Simulation summary

PBE predicts that TeZn has a directionally averaged hole effective mass (harmonic mean) of 0.179 m_e. Measurements on TeZn (F-43m) find a hole mass of 0.6 m_e (300 K). PET-OMAD-S (machine-learned potential) predicts that hcp Mg (P63/mmc, hexagonal) has a Hill-averaged shear modulus G_H of 19.65 GPa, a Hill-averaged Young's modulus of 49.76 GPa, an elastic constant C11 of 62.87 GPa, an elastic constant C12 of 25.17 GPa, an elastic constant C13 of 18.92 GPa and an elastic constant C33 of 67.68 GPa. As measured, it has a shear modulus of 16.6 GPa (hcp), a Young's modulus of 45 GPa (hcp, 298 K), a C11 of 59.7 GPa (hcp, single crystal, 298 K), a C12 of 26.1 GPa (hcp), a C13 of 20.8 GPa (single crystal) and a C33 of 64.7 GPa. PBEsol predicts that hcp Re (P63/mmc) has a B_0 of 394 GPa. In the lab, it shows a bulk modulus of 364.6 GPa (hcp, 298 K). PBE predicts that ClO4Tl (F-43m, cubic) has a ΔE_f of -0.21 eV atom⁻¹. In experiments on ClO4Tl (orthorhombic, Pnma), the formation enthalpy is -138 kJ/mol (298 K). MACE-MPA-0 (machine-learned potential) predicts that AlAs (at 4 GPa) has an average volume per atom of 22.4 Å3/atom. In experiments on AlAs (F-43m) at ambient pressure, the volume is 22.67 Å³/atom (diffraction). r²SCAN gives SrGaSnH (P3m1) (+3% uniaxial strain along [0001]) an average volume per atom of 22.6 Å3/atom. As measured, unstrained SrGaSnH (P3m1) has a volume of 22.59 Å³/atom (diffraction). PBEsol predicts that defect chalcopyrite Al2CdSe4 (I-4, tetragonal) (remark: without LO-TO splitting) has a highest phonon wavenumber at q = 0 (without LO–TO splitting) of 371 1/cm. PBE gives AlGaP2 (P-4m2, tetragonal) (remark: doubtful) an electron effective mass m* of 0.41 m_e. MS2 gives D03 Cu3Sb a calculated electronic band gap of 0.00 eV. PBEsol gives B2 AlNi a B_0 of 173 GPa. In the lab, it shows a bulk modulus of 158 GPa. PET-MAD-S 1.6 (machine-learned potential) predicts that AgInSn (R3m, rhombohedral) has a lowest ω_opt(Γ) (< 0 if imaginary) of 28.77 1/cm. PBE predicts that zinc-blende CSi (-3% uniaxial strain along [001], other dimensions held) (remark: doubtful: the result may have an error that comes from the set-up or the analysis) has an electron effective mass m* of 0.30 m_e. Experiment gives unstrained CSi (zincblende, F-43m) an electron mass of 0.31 m_e. PBEsol predicts that rock-salt BaTe (Fm-3m, cubic) (+2% biaxial strain in the (110) plane, other dimensions held) (remark: doubtful) has an electron effective mass m* of 0.36 m_e. PBE predicts that CsCl-type RuSi (remark: without LO-TO splitting) has a highest phonon wavenumber at q = 0 (without LO–TO splitting) of 222 1/cm. PBEsol predicts that wurtzite ZnO (P63mc) (+1.5% uniaxial strain along [0001]) has a length of lattice vector a of 3.215 Å, a unit-cell edge length c of 5.294 Å, a ρ_calc of 5.704 g cm⁻³, an average nearest-neighbor distance of 1.972 Å, a shortest center-to-vertex distance in the Zn coordination polyhedron of 1.972 Å and a longest Zn–neighbour distance in the first coordination sphere of 1.979 Å. In the lab, unstrained ZnO (P63mc) shows a = 3.25, c = 5.21 Å. In the lab, unstrained ZnO (zincite, P63mc) shows a density of 5.675 g/cm³ (at STP). GW (G₀W₀@PBEsol) predicts that cubic CaF3K has a calculated smallest valence-to-conduction band gap at the same k-point of 10.15 eV. When CaF3K (Pnma) is measured, the band gap is 10.86 eV. r²SCAN+SOC gives MoSi2C3 (P3m1) a N(E) within ~0.2 eV of E_F of 0.219 states/eV per atom. PBEsol gives AlN2Sc (R3m, rhombohedral) (+1% uniaxial strain along [1-100], other dimensions held) an average nearest-neighbor distance of 1.952 Å, a shortest center-to-vertex distance in the Al coordination polyhedron of 1.899 Å and a longest Al–neighbour distance in the first coordination sphere of 1.982 Å. PBEsol gives P3Sn (R-3m, rhombohedral) an intrinsic resistivity at 300 K of 35.9 μΩ·cm. PET-OMAD-S (machine-learned potential) gives Li2PdSb (F-43m, cubic) a Hill-averaged shear modulus G_H of 26.99 GPa, a Hill-averaged Young's modulus of 71.85 GPa, an elastic constant C11 of 81.18 GPa, an elastic constant C12 of 65.68 GPa, an elastic constant C44 of 57.91 GPa and a Poisson's ratio ν_H in the Hill approximation of 0.331. PBE gives alpha-CTa2 (P-3m1, trigonal) a calculated electronic band gap of 0.00 eV. Experimentally, CTa2 (P-3m1) has a band gap of 0 eV (a metal, no gap). RPBE predicts that Hf2TiCN2 (P-3m1) (remark: doubtful: it includes the strain energy of another functional's geometry) has a ΔE_f of -1.47 eV atom⁻¹. PBEsol gives Li8S3O (Pm-3m) (remark: doubtful: the cell and its end members may not have kept one structure) an excess enthalpy over a mechanical mixture of Fm-3m Li2O and Fm-3m Li2S of 78.80 meV atom⁻¹. PBE gives B2 AlCo an average volume per atom of 11.5 Å3/atom.